Simulation summary

We ran DFT-PBEsol on a neutral O interstitial in Hf2GaBi3 (P-4m2) (24-atom cell, from the pure elements) and found that its ΔE_f is -3.03 eV.
We ran DFT-PBEsol on a neutral Si vacancy in Ge3Si (I-42d) (64-atom cell, Ge-rich) (remark: doubtful) and found that its ΔE_f is 2.19 eV.
When MnFe3Co3 (Fmm2) is calculated with DFT (r2SCAN), the density of states N(E) averaged over approximately E_F ± 0.4 eV is 0.568 states/eV per atom, the spin polarization near the Fermi level is -43.59 % and the largest atomic spin magnetic moment is 3.319 μB.
We ran DFT (r2SCAN) on a Cd atom occupying a B lattice site in CuBC₄N₄ (P4̄3m) (1 out of 4) and found that its lattice parameter a is 5.556 Å, its avg. dopant–NN distance (4 neighbors) is 2.186 Å and its atomic volume change ΔΩ/Ω_0 is 9.815 %.
We ran LAK on Pb₈Se₃Te₂S₃ (P2/m) (remark: doubtful: the cell and its end members may not have kept one structure) and found that its E_mix (ref. Pb₈Se₃Te₅ and Pb₈Se₃S₅, both P2/m) is 34.57 meV per atom.
We ran hybrid DFT (HSE06) on a neutral Sb-on-Ga antisite (site 4 of 6) in Ga₆P₄AsSb (Pm) (periodic cell with 24 atoms) and found that its calculated maximum gap around the Fermi energy is 0.369 eV and its calculated energy of the lowest unoccupied state relative to the highest occupied state is 0.369 eV.
When an Al atom occupying a Ge lattice site in a sheet of SnGeTe₃ (1 out of 6) is calculated with r²SCAN+SOC, the WF is 4.98 eV.
We ran hybrid DFT (HSE06) on a (110)-oriented surface of CuNiCo (P4mm) (t_film = 5.2 Å) and found that its density of states N(E) averaged over approximately E_F ± 0.2 eV is 0.207 states/eV per atom, its spin polarization near the Fermi level is 13.35 % and its largest atomic spin magnetic moment is 2.180 μB.
We ran MS2 on GaBAl₃N₅ (Cm) (remark: doubtful) and found that its harmonic mean of the directional hole effective masses is 0.806 m_e.
We ran PET-MAD-S 1.6 (machine-learned potential) on a neutral Al-on-Cu antisite in HfZrPd2Cu2Al2 (P-4m2) (32-atom cell, from the pure elements) and found that its ΔE_f is 0.12 eV.
We ran DFT (r2SCAN) on Pt₃NiGe₂ (Pmc2₁) and found that its ΔE_f is -0.30 eV/atom.
We ran hybrid DFT (HSE06) on a Si atom occupying a Cd lattice site in hexagonal CdTe (1 out of 18) and found that its calculated maximum gap around the Fermi energy is 1.012 eV and its calculated energy of the lowest unoccupied state relative to the highest occupied state is 1.012 eV. As measured, CdTe (P63mc) has a band gap of 1.47 eV (film, UV-Vis absorption).
We ran r²SCAN+D3(BJ) on Hf₄Se₇Te (P3m1) and found that its lattice parameter a is 3.766 Å and its lattice parameter c is 25.15 Å.
We ran PET-OMAD-S (machine-learned potential) on a Mg atom occupying an Al lattice site (next to 4 As) in Al₂Ga₅As₆Sb (R3m) (1 out of 6) and found that its ΔE_sub is 0.40 eV.
We ran hybrid DFT (HSE06) on a (112̄0)-oriented surface of LiSbO₃ (R3̄c) (t_film = 5.2 Å) and found that its ionization potential is 8.29 eV.
We ran HSE12s on a (100)-oriented surface of Bi₂In₃Ba₂ (C2/m) (t_film = 17.3 Å) and found that its density of states N(E) averaged over approximately E_F ± 0.2 eV is 0.420 states/eV per atom.
When a neutral Rh-on-Pd antisite in In₄Pd₂Rh (I4/mmm) (periodic cell with 28 atoms) is calculated with DFT (r2SCAN), the density of states N(E) averaged over approximately E_F ± 0.4 eV is 0.453 states/eV per atom.
When a (101)-oriented surface of rutile MoO₂ (P4₂/mnm) (t_film = 10.4 Å) is calculated with vdW-DF2, the density of states N(E) averaged over approximately E_F ± 0.2 eV is 0.854 states/eV per atom, the spin polarization near the Fermi level is 10.13 % and the largest atomic spin magnetic moment is 1.521 μB.
When a (101)-oriented surface of ZnBa₂ (I4/mcm) (t_film = 8.2 Å) is calculated with SevenNet-l3i5 (machine-learned potential), the E_surf is 0.19 J/m².
We ran hybrid DFT (HSE06) on Sb substituting for Sn in tetragonal perovskite SnTiO3 (P4mm) (1 in 8) and found that its calculated maximum gap around the Fermi energy is 1.659 eV, its calculated energy of the lowest unoccupied state relative to the highest occupied state is 0.000 eV, its total spin magnetic moment of the cell is 0.997 μB and its largest atomic spin magnetic moment is 0.153 μB. As measured, undoped SnTiO3 (R-3) has a band gap of 1.82 eV (powder, diffuse reflectance).
We ran hybrid DFT (HSE06) on a (110)-oriented surface of ZnZr₃O (Cmcm) (t_film = 6.5 Å) (remark: doubtful: it includes the strain energy of another functional's geometry) and found that its E_surf is 1.93 J/m².
When a neutral Mn-on-Au antisite in AuMn₂S₄ (Fd3̄m) (28-atom cell, μ_i = μ_i(pure element)) is calculated with DFT (r2SCAN) (remark: doubtful), the ΔE_f is -2.05 eV.
When an atomically thin sheet of ReLi₂Br₆ (P3̄1m) (thickness of 2 layers) is calculated with DFT (r2SCAN) (remark: not the ground state), the ionization potential is 6.69 eV.
When In₂AuPdZr₂Mg₂ (P4̄m2) is calculated with SOGGA (remark: doubtful), the E_mix (ref. MgZrPdIn and MgZrAuIn, both F4̄3m) is -6.841 meV per atom.